Measurements on bulk YBi (Fm-3m) find a band gap of 0 eV (metallic, no gap). A (001)-oriented surface of rock-salt yttrium bismuthide (space group #225) (thickness t = 12.7 Å) was studied in RPBE, where its calculated E_gap equals 0.00 eV.

The (110) surface of NaS2 (space group I-42d) (3.4 Å film) was studied in HSE06@PBE, where its calculated E_gap equals 3.44 eV.

Within PBE, a (010)-oriented surface of MgCd₂SeTe₂ (space group #8) (thickness t = 6.7 Å) is found to have a calculated E_gap of 1.84 eV.

In the lab, bulk La (fcc, Fm-3m) shows a band gap of 0 eV (a metal, no gap). A (001)-oriented surface of beta-lanthanum (thickness t = 20.6 Å) was studied in LDA, where its calculated E_gap equals 0.00 eV.

Measurements on bulk TiRh (phase not stated) find a band gap of 0 eV (a metal, no gap). A (11-20)-oriented surface of TiRh (space group #187) (thickness t = 5.7 Å) was studied in WC, where its calculated E_gap equals 0.00 eV.

Ga₆AsSb₅ (space group #8) was studied in r²SCAN (remark: doubtful: the gap is so narrow that the bands may be crossed or inverted), where its calculated E_gap equals 0.13 eV.

Experiment gives GeSe (Pnma) a band gap of 1.26 eV (nanostructure, 4 layers, diffuse reflectance). A sheet of α-germanium selenide (space group #62) (number of layers: 1) was studied in rev-vdW-DF2, where its calculated E_gap equals 1.13 eV.

A (100) film of CoCu4 (about 7 Å thick ({211} on the underlying cubic axes), with Ag for the outermost Cu) was studied in PBEsol, where its calculated E_gap equals 0.00 eV.

Within PBE, the (11-20) surface of PtNiAl3 (space group P3m1) (6.2 Å film) is found to have a calculated E_gap of 0.00 eV.

In experiments on bulk Ga2O3 (α, corundum, R-3c), the band gap is 5.1 eV. A (10-11)-oriented surface of corundum-type gallium oxide (thickness t = 4.2 Å) was studied in HSE06@PBE, where its calculated E_gap equals 3.85 eV.

Within RPBE, the (11-20) surface of LiIr (space group P-6m2) (6.6 Å film) is found to have a calculated E_gap of 0.00 eV.

Within HSE06@PBE, a (010)-oriented surface of barium diselenide (space group #15) (thickness t = 9.6 Å) is found to have a calculated E_gap of 1.80 eV.